DFT results

* Cs2CuNbS4 in Fddd, orthorhombic: PET-OMat-S (machine-learned potential) Debye temperature from elastic constants 148.3 K
* Pt3S2TeSe3, two-dimensional (2D) nanosheet: HSE06 theoretical band-gap energy 1.54 eV
* PtNi2Cu3 in P-6m2, hexagonal, (11-20) surface plane, 3.9 Å thick: HISS (remark: doubtful: it includes the strain energy of another functional's geometry) surface energy per unit area 1.07 J/m²
* Ga5N4As in R3m, C substituting for N (site 2 of 4), 1 in 16: PBEsol (remark: doubtful) substitution energy 1.29 eV
* YZn2Ga2 in P4/nmm, tetragonal, (100) surface plane, 8.1 Å thick: HSE12s theoretical band-gap energy 0.00 eV
* Mo2Se3Te in R3m, neutral Se vacancy (site 3 of 3), 24-atom cell: DD-PBE0 theoretical largest eigenvalue gap in the neighborhood of the Fermi level 0.314 eV, theoretical energy gap between occupied and unoccupied states 0.314 eV; vs measured: Mo2Se3Te (alloy, P63/mmc): optical gap 1.42 eV (1 layer, photoluminescence peak)
* BaBi2O6 in P-31m, trigonal, (10-11) surface plane, 7.4 Å thick: PBEsol E_vac − E_CBM 5.27 eV
* Au3In4Bi3 in P3m1, Zn substituting for Au (next to 3 Au and 4 In), 1 in 9: MACE-MPA-0 (machine-learned potential) substitution energy 0.29 eV
* Co2Pt3Cu in P4/mmm, tetragonal, (101) surface plane, 7.8 Å thick: r2SCAN D(E) averaged from about 0.2 eV below to about 0.2 eV above E_F 0.754 states/eV per atom, spin polarisation of the electronic states near the Fermi level -45.82 %, maximum site-projected spin moment 2.243 μ_B
* VZnHgGa in Pmmm, orthorhombic: PBEsol+DMFT theoretical band-gap energy 0.00 eV
* 4H(a)-tantalum(IV) selenide, substitutional yttrium impurity at the tantalum site (site 3 of 3), 6.25% Y doping: r2SCAN+D3(BJ) (remark: doubtful: the cells may differ in a second way, such as a distortion that only some of them made, so their differences needn't come from the stated change) D(E) averaged from about 0.4 eV below to about 0.4 eV above E_F 0.522 states/eV per atom
* SrCuO6I in P312, trigonal, (11-20) surface plane, 7.7 Å thick: r2SCAN WF 6.07 eV
* Na2LiCoH6 in Fm-3m, cubic, (110) surface plane, 4.9 Å thick: r2SCAN ionization potential 4.50 eV
* MoN2 in P-6m2, (11-20) surface, 14.4 Å film: LDA theoretical band-gap energy 0.00 eV
* MgBeCd2Te4 in Cm, monoclinic, (010) surface plane, 11.0 Å thick: HSE06 ionization potential 5.85 eV
* InGa3 in I4/mmm, (100) surface, 6.1 Å film: HSE06 WF 4.17 eV
* calcium carbonate (CaCO3) in P-1, triclinic: r2SCAN cell length a 3.839 Å, length of lattice vector b 5.015 Å, c lattice constant 6.525 Å
* NbSnPb in Cc, monoclinic: optB88-vdW (remark: doubtful: it includes the strain energy of another functional's geometry) energy of mixing ΔE_mix (reference states: NbSn2 and NbPb2, both in space group Fddd) 7.322 meV per atom
* Hf3TiVN5 in R3m, rhombohedral: r2SCAN+D3(BJ) D(E) averaged from about 0.4 eV below to about 0.4 eV above E_F 0.461 states/eV per atom
* L12 ScRh3, (111) surface plane, 4.5 Å thick: rVV10 (remark: doubtful: it includes the strain energy of another functional's geometry) surface energy per unit area 2.07 J/m²
* Ag4Cu in Cmcm, orthorhombic: r2SCAN cell length a 4.006 Å, length of lattice vector b 20.01 Å, c lattice constant 4.036 Å, mass density 10.16 g/cm³, average nearest-neighbor distance ⟨d_NN⟩ 2.773 Å, shortest nearest-neighbor distance 2.694 Å
* Mo5WGe6Si6 in Amm2, orthorhombic: PET-OMAD-S (machine-learned potential) v_t (polycrystal) 4.162 km s⁻¹, Debye temperature from elastic constants 566.7 K
* In3Al2N4As in R3m, rhombohedral, (11-20) surface plane, 3.5 Å thick: HSE06 (remark: doubtful: it includes the strain energy of another functional's geometry) surface energy per unit area 0.73 J/m²
* Cu2ZnO3 in Pmmn, orthorhombic, (100) surface plane, 3.9 Å thick: HSE06 theoretical direct gap E_g,dir 1.027 eV
* Sc2TiRh5B2 in P4/mbm, tetragonal, substitutional hafnium impurity at the scandium site, 1 in every 8 substituted: HSE06 substitution energy 0.42 eV
* TiTaNb2C3 in R3m, rhombohedral, neutral titanium vacancy defect, 28-atom supercell, referenced to the pure elements: PBEsol E_f 6.78 eV
* YLuO3 in R3c, rhombohedral: r2SCAN theoretical largest eigenvalue gap in the neighborhood of the Fermi level 4.842 eV, theoretical energy gap between occupied and unoccupied states 4.842 eV
* BaInAuGe2 in I4mm, neutral Au vacancy, 25-atom cell: PBEsol D(E) averaged from about 0.4 eV below to about 0.4 eV above E_F 0.396 states/eV per atom
* NbAuAl in P-6m2, hexagonal, (11-20) surface plane, 6.6 Å thick: r2SCAN+D3(BJ)+SOC D(E) averaged from about 0.2 eV below to about 0.2 eV above E_F 0.748 states/eV per atom
* Pt3CuAl2 in P4/mmm, tetragonal, (110) surface plane, 4.0 Å thick: PBEsol (remark: doubtful) D(E) averaged from about 0.2 eV below to about 0.2 eV above E_F 0.360 states/eV per atom
* ferroelectric orthorhombic zirconium(IV) oxide: PBEsol E_f -3.51 eV atom⁻¹; vs measured: ZrO2 (phase not stated): formation enthalpy -1098.2 kJ/mol
* TaWSi in Ima2, (010) surface, 12.0 Å film: r2SCAN+rVV10 WF 3.97 eV